C15 HfW2
functional: r2SCAN
remark: metallic, and in good metals electrons carry most of the heat
Wiedemann–Franz electronic thermal conductivity at room temperature: 69 W/(m K)
B/G: 2.26
longitudinal wave velocity: 4.71 km s⁻¹
shear wave velocity: 2.49 km s⁻¹
Debye-averaged speed of sound: 2.78 km s⁻¹
Debye temperature θD: 315 K
lower limit of lattice thermal conductivity: 0.78 W/(m K)

Hf2GaSb3 [No. 115]
functional: r2SCAN
remark: metallic, and in good metals electrons carry most of the heat
Wiedemann–Franz electronic thermal conductivity at room temperature: 25 W/(m K)
B/G: 1.52
longitudinal wave velocity: 4.37 km s⁻¹
shear wave velocity: 2.59 km s⁻¹
Debye-averaged speed of sound: 2.87 km s⁻¹
Debye temperature θD: 304 K
lower limit of lattice thermal conductivity: 0.67 W/(m K)

YPt2Cu [No. 123]
functional: r2SCAN
remark: metallic, and in good metals electrons carry most of the heat
Wiedemann–Franz electronic thermal conductivity at room temperature: 91 W/(m K)
B/G: 2.56
longitudinal wave velocity: 4.20 km s⁻¹
shear wave velocity: 2.13 km s⁻¹
Debye-averaged speed of sound: 2.39 km s⁻¹
Debye temperature θD: 278 K
lower limit of lattice thermal conductivity: 0.72 W/(m K)

Ca2Ni2Rh [No. 71]
functional: r2SCAN
remark: metallic, and in good metals electrons carry most of the heat
Wiedemann–Franz electronic thermal conductivity at room temperature: 53 W/(m K)
B/G: 2.25
longitudinal wave velocity: 4.94 km s⁻¹
shear wave velocity: 2.61 km s⁻¹
Debye-averaged speed of sound: 2.92 km s⁻¹
Debye temperature θD: 329 K
lower limit of lattice thermal conductivity: 0.81 W/(m K)

Hf2TiN3 [No. 139]
functional: r2SCAN
remark: metallic, and in good metals electrons carry most of the heat
carrier thermal conductivity LσT at room temperature calculated with PBEsol: 35 W/(m K)
B/G: 1.65
longitudinal wave velocity: 6.68 km s⁻¹
shear wave velocity: 3.87 km s⁻¹
Debye-averaged speed of sound: 4.29 km s⁻¹
Debye temperature θD: 574 K
lower limit of lattice thermal conductivity: 1.6 W/(m K)

Ca2LaRh [No. 63]
functional: r2SCAN
remark: metallic, and in good metals electrons carry most of the heat
Wiedemann–Franz electronic thermal conductivity at room temperature: 12 W/(m K)
B/G: 1.76
longitudinal wave velocity: 3.40 km s⁻¹
shear wave velocity: 1.94 km s⁻¹
Debye-averaged speed of sound: 2.15 km s⁻¹
Debye temperature θD: 202 K
lower limit of lattice thermal conductivity: 0.40 W/(m K)

Hf3ZrN [No. 221]
functional: r2SCAN
remark: metallic, and in good metals electrons carry most of the heat
Wiedemann–Franz electronic thermal conductivity at room temperature: 25 W/(m K)
B/G: 1.84
longitudinal wave velocity: 4.71 km s⁻¹
shear wave velocity: 2.64 km s⁻¹
Debye-averaged speed of sound: 2.94 km s⁻¹
Debye temperature θD: 332 K
lower limit of lattice thermal conductivity: 0.80 W/(m K)

HfTa2Al4 [No. 139]
functional: r2SCAN
remark: metallic, and in good metals electrons carry most of the heat
Wiedemann–Franz electronic thermal conductivity at room temperature: 17 W/(m K)
B/G: 1.50
longitudinal wave velocity: 5.59 km s⁻¹
shear wave velocity: 3.32 km s⁻¹
Debye-averaged speed of sound: 3.68 km s⁻¹
Debye temperature θD: 424 K
lower limit of lattice thermal conductivity: 1.0 W/(m K)

Nb3VGa2C2 [P3m1]
functional: r2SCAN
remark: metallic, and in good metals electrons carry most of the heat
Wiedemann–Franz electronic thermal conductivity at room temperature: 26 W/(m K)
B/G: 1.61
longitudinal wave velocity: 6.70 km s⁻¹
shear wave velocity: 3.90 km s⁻¹
Debye-averaged speed of sound: 4.33 km s⁻¹
Debye temperature θD: 537 K
lower limit of lattice thermal conductivity: 1.4 W/(m K)

LaNi2B2 [No. 15]
functional: r2SCAN
remark: metallic, and in good metals electrons carry most of the heat
Wiedemann–Franz electronic thermal conductivity at room temperature: 13 W/(m K)
B/G: 2.91
longitudinal wave velocity: 5.63 km s⁻¹
shear wave velocity: 2.73 km s⁻¹
Debye-averaged speed of sound: 3.07 km s⁻¹
Debye temperature θD: 387 K
lower limit of lattice thermal conductivity: 1.1 W/(m K)

HfNbCu2Si4 [No. 99]
functional: r2SCAN
remark: metallic, and in good metals electrons carry most of the heat
Wiedemann–Franz electronic thermal conductivity at room temperature: 37 W/(m K)
B/G: 1.45
longitudinal wave velocity: 6.44 km s⁻¹
shear wave velocity: 3.86 km s⁻¹
Debye-averaged speed of sound: 4.27 km s⁻¹
Debye temperature θD: 522 K
lower limit of lattice thermal conductivity: 1.3 W/(m K)

TaCo2Al5 [No. 139]
functional: r2SCAN
remark: metallic, and in good metals electrons carry most of the heat
Wiedemann–Franz electronic thermal conductivity at room temperature: 44 W/(m K)
B/G: 1.38
longitudinal wave velocity: 6.90 km s⁻¹
shear wave velocity: 4.19 km s⁻¹
Debye-averaged speed of sound: 4.63 km s⁻¹
Debye temperature θD: 579 K
lower limit of lattice thermal conductivity: 1.5 W/(m K)

NbWB2 [No. 38]
functional: r2SCAN
remark: metallic, and in good metals electrons carry most of the heat
Wiedemann–Franz electronic thermal conductivity at room temperature: 55 W/(m K)
B/G: 1.51
longitudinal wave velocity: 7.19 km s⁻¹
shear wave velocity: 4.26 km s⁻¹
Debye-averaged speed of sound: 4.72 km s⁻¹
Debye temperature θD: 635 K
lower limit of lattice thermal conductivity: 1.8 W/(m K)

CsCl-type RhZn
functional: r2SCAN
remark: metallic, and in good metals electrons carry most of the heat
Wiedemann–Franz electronic thermal conductivity at room temperature: 160 W/(m K)
B/G: 2.35
longitudinal wave velocity: 5.41 km s⁻¹
shear wave velocity: 2.82 km s⁻¹
Debye-averaged speed of sound: 3.16 km s⁻¹
Debye temperature θD: 397 K
lower limit of lattice thermal conductivity: 1.1 W/(m K)

HfTiN [No. 65]
functional: r2SCAN
remark: metallic, and in good metals electrons carry most of the heat
Wiedemann–Franz electronic thermal conductivity at room temperature: 24 W/(m K)
B/G: 1.82
longitudinal wave velocity: 6.11 km s⁻¹
shear wave velocity: 3.44 km s⁻¹
Debye-averaged speed of sound: 3.83 km s⁻¹
Debye temperature θD: 475 K
lower limit of lattice thermal conductivity: 1.3 W/(m K)

ReB2-type RuB2
functional: r2SCAN
remark: metallic, and in good metals electrons carry most of the heat
Wiedemann–Franz electronic thermal conductivity at room temperature: 21 W/(m K)
B/G: 1.64
longitudinal wave velocity: 8.60 km s⁻¹
shear wave velocity: 4.99 km s⁻¹
Debye-averaged speed of sound: 5.54 km s⁻¹
Debye temperature θD: 797 K
lower limit of lattice thermal conductivity: 2.4 W/(m K)
experiment: RuB2 (orthorhombic layered, puckered boron honeycomb, Pmmn): Debye temperature 720 K (calorimetric, low-temperature heat capacity)

rock-salt TmBi
functional: r²SCAN+rVV10
remark: metallic, and in good metals electrons carry most of the heat
r²SCAN Wiedemann-Franz electronic thermal conductivity κel at room temperature: 28 W/(m K)
B/G: 1.57
longitudinal wave velocity: 3.34 km s⁻¹
shear wave velocity: 1.96 km s⁻¹
Debye-averaged speed of sound: 2.18 km s⁻¹
Debye temperature θD: 209 K
lower limit of lattice thermal conductivity: 0.42 W/(m K)

hcp Cu [No. 194]
functional: r2SCAN
remark: metallic, and in good metals electrons carry most of the heat
Wiedemann–Franz electronic thermal conductivity at room temperature: 330 W/(m K)
B/G: 2.96
longitudinal wave velocity: 5.06 km s⁻¹
shear wave velocity: 2.44 km s⁻¹
Debye-averaged speed of sound: 2.74 km s⁻¹
Debye temperature θD: 363 K
lower limit of lattice thermal conductivity: 1.1 W/(m K)
experiment: Cu (Fm-3m): longitudinal speed of sound 4700 m/s (typical value), transverse speed of sound 2260 m/s, or 2.26 km/s (mean value), mean speed of sound 2.612 km/s (Debye average of CRC Handbook measured speeds); Cu (phase not stated): Debye temperature 343 K (low temperature limit)

AlB2-type ScB2
functional: r2SCAN
remark: metallic, and in good metals electrons carry most of the heat
Wiedemann–Franz electronic thermal conductivity at room temperature: 84 W/(m K)
B/G: 0.96
longitudinal wave velocity: 11.3 km s⁻¹
shear wave velocity: 7.46 km s⁻¹
Debye-averaged speed of sound: 8.17 km s⁻¹
Debye temperature θD: 1127 K
lower limit of lattice thermal conductivity: 3.1 W/(m K)
experiment: Debye temperature 790 K (AlB2 type, calorimetric, corrected value from low-temperature heat capacity)

Ti5B6 [No. 65]
functional: r2SCAN
remark: metallic, and in good metals electrons carry most of the heat
Wiedemann–Franz electronic thermal conductivity at room temperature: 43 W/(m K)
B/G: 1.04
longitudinal wave velocity: 10.6 km s⁻¹
shear wave velocity: 6.89 km s⁻¹
Debye-averaged speed of sound: 7.56 km s⁻¹
Debye temperature θD: 1044 K
lower limit of lattice thermal conductivity: 2.9 W/(m K)

Mg4Ag3In [No. 123]
functional: r2SCAN
remark: metallic, and in good metals electrons carry most of the heat
carrier thermal conductivity LσT at room temperature calculated with PBEsol: 99 W/(m K)
B/G: 2.48
longitudinal wave velocity: 4.09 km s⁻¹
shear wave velocity: 2.09 km s⁻¹
Debye-averaged speed of sound: 2.34 km s⁻¹
Debye temperature θD: 261 K
lower limit of lattice thermal conductivity: 0.65 W/(m K)

LaIrPt [No. 74]
functional: r2SCAN
remark: metallic, and in good metals electrons carry most of the heat
Wiedemann–Franz electronic thermal conductivity at room temperature: 17 W/(m K)
B/G: 2.61
longitudinal wave velocity: 4.17 km s⁻¹
shear wave velocity: 2.10 km s⁻¹
Debye-averaged speed of sound: 2.36 km s⁻¹
Debye temperature θD: 261 K
lower limit of lattice thermal conductivity: 0.65 W/(m K)

V3SnC2 [No. 194]
functional: r2SCAN
remark: metallic, and in good metals electrons carry most of the heat
Wiedemann–Franz electronic thermal conductivity at room temperature: 18 W/(m K)
B/G: 1.87
longitudinal wave velocity: 6.88 km s⁻¹
shear wave velocity: 3.84 km s⁻¹
Debye-averaged speed of sound: 4.28 km s⁻¹
Debye temperature θD: 558 K
lower limit of lattice thermal conductivity: 1.6 W/(m K)

L10 AgAu [P4/mmm]
functional: r2SCAN
remark: metallic, and in good metals electrons carry most of the heat
Wiedemann–Franz electronic thermal conductivity at room temperature: 270 W/(m K)
B/G: 4.40
longitudinal wave velocity: 3.38 km s⁻¹
shear wave velocity: 1.41 km s⁻¹
Debye-averaged speed of sound: 1.60 km s⁻¹
Debye temperature θD: 184 K
lower limit of lattice thermal conductivity: 0.51 W/(m K)